Simulation summary

Formula, Space group, System, Method, Remark, Result, measured
barium lead bromide (Ba₄PbBr₁₀), I4/m, -, PET-OMat-S (machine-learned potential), without LO-TO splitting, highest zone-center phonon 116 cm⁻¹, -
TiAgCuAl intermetallic, F4̄3m, on the lattice of ScAgCuAl, HSE06 hybrid DFT, -, calculated band gap 0.0 eV, -
Na₂LaSbSe₄, P2/m, -, DFT (PBEsol), -, transverse speed of sound in a polycrystal 2.100 km/s; elastic Debye temperature 232.9 K, -
RuO4, C2/c, +1% biaxial strain in the (001) plane, r²SCAN+rVV10, -, electron effective mass 2.30 electron masses, -
C₁₆H₁₀HgN₄O₂, P1̄, -, HSE06+D3(BJ), -, calculated smallest direct gap 2.740 eV; hole mass (harmonic mean over directions) 1.397 m_e, -
strontium zirconium oxide (Sr₄Zr₃O₁₀), I4/mmm, -, DFT (PBEsol), -, electron effective mass 0.51 electron masses, -
Lu₃Co₂Zn intermetallic, P4/mmm, -, DFT (PBEsol), -, lowest optical phonon at the zone centre (negative if imaginary) 57.56 cm⁻¹, -
K2InYI6, R3, -, r2SCAN meta-GGA, -, volume 47 Å³ per atom, -
Ge₄Si₅C₃, P3m1, -0.8% biaxial strain in the (0001) plane, LAK, -, calculated band gap 0.0 eV, -
HfV₆Mn₂ intermetallic, C2/m, -, PET-OMat-S (machine-learned potential), -, bulk modulus 181 GPa, -
CaLaAuCd intermetallic, F4̄3m, -, optB86b-vdW, -, formation energy -0.6 eV per atom, -
ZrV3S5Te3, P3m1, -, PBEsol+DMFT, -, largest lasting moment of a d shell in the paramagnet 0.665 μB; largest instantaneous moment of a d shell 1.941 μB; mass enhancement of the quasiparticles 1.556, -
HfTiZr₄Ga₄ intermetallic, P4/m, -, HSE06 hybrid DFT, -, magnetic moment 0.4 μB per atom, -
Cu₂AgAsSeS₃, Cm, -, HSEsol, -, calculated band gap 0.8 eV, -
Cu₂ZnGeSe₄, Pmn2₁, -, PET-OMAD-S (machine-learned potential), -, volume 21 Å³ per atom, Cu2ZnGeSe4 (I-42m): volume 21.73 Å³/atom (diffraction)
ordered SnSe₀.₅Te₀.₅, P2₁/m, -, rev-vdW-DF2, -, density 6.134 g/cm³; mean distance to the nearest neighbour 2.915 Å; lattice constant a 4.517 Å; lattice constant b 4.365 Å; lattice constant c 12.31 Å; β of the conventional cell 98.02 °, -
SrCo₂Ga₅ intermetallic, Immm, -, r2SCAN meta-GGA, -, volume 17 Å³ per atom, -
Mn2NiMoO6, R3, -, SevenNet-l3i5 (machine-learned potential), -, volume 11 Å³ per atom, -
strontium aluminum bismuth oxide (Sr₂AlBiO₆), I4/m, -, SevenNet-0 (machine-learned potential), -, lowest optical phonon at the zone centre (negative if imaginary) -50.42 cm⁻¹, -
NpGa6, P4/mmm, -, PBEsol+SOC, -, magnetic moment 0.0 μB per atom, -
Ti₇CoCu₈ intermetallic, Pmm2, -, DFT (PBEsol), -, density of states within about 0.4 eV of the Fermi level 0.678 states/eV per atom, -
gamma-GaSe, -, +0.5% uniaxial strain along [11-20], HSE06+D3, -, volume 25 Å³ per atom, unstrained GaSe (P63/mmc): volume 24.24 Å³/atom (diffraction)
tungsten molybdenum oxide (WMo₂O₈), P3̄m1, "+3% biaxial strain in the (001) plane, other dimensions held", rev-vdW-DF2, -, mean distance to the nearest neighbour 1.808 Å; shortest distance from W to its first shell of neighbours 1.965 Å; longest distance from W to its first shell of neighbours 1.965 Å, -
1T-PtS₂, P3̄m1, -, r²SCAN+D3(BJ), -, formation energy -0.5 eV per atom, formation enthalpy -26.64 kcal/mol (298 K)
C₁₆H₁₂Te₂, P2₁/c, -, DD-r²SCANH, -, calculated smallest direct gap 2.514 eV, -
Ca2ScIn9, I4/mmm, on the lattice of Ca2LaIn9, DFT (PBEsol), -, density of states within about 0.4 eV of the Fermi level 0.525 states/eV per atom, -
C₇H₈P₄Te, P2₁, -, EV93, -, electron effective mass 4.14 electron masses, -
alpha-Zn₂V₂O₇, -, -, r2SCAN meta-GGA, -, mean distance from the Zn site to its 5 nearest neighbours 2.019 Å, -
BaMn₂PSb, I4mm, spins alternating (100) planes, r2SCAN meta-GGA, -, density of states within about 0.4 eV of the Fermi level 0.227 states/eV per atom; largest spin moment on one atom 3.563 μB, -
Ga₃N₂Sb, R32, -, rVV10, -, electron effective mass 0.18 electron masses, -
zirconium titanium nitride (Zr₃TiN), Pm3̄m, -, MACE-MPA-0 (machine-learned potential), -, bulk modulus 124 GPa, -
hafnium chromium nitride (Hf₄CrN₅), R3̄m, -, r2SCAN meta-GGA, -, density of states within about 0.2 eV of the Fermi level 0.276 states/eV per atom; spin polarisation near the Fermi level -20.07 %; largest spin moment on one atom 2.421 μB, -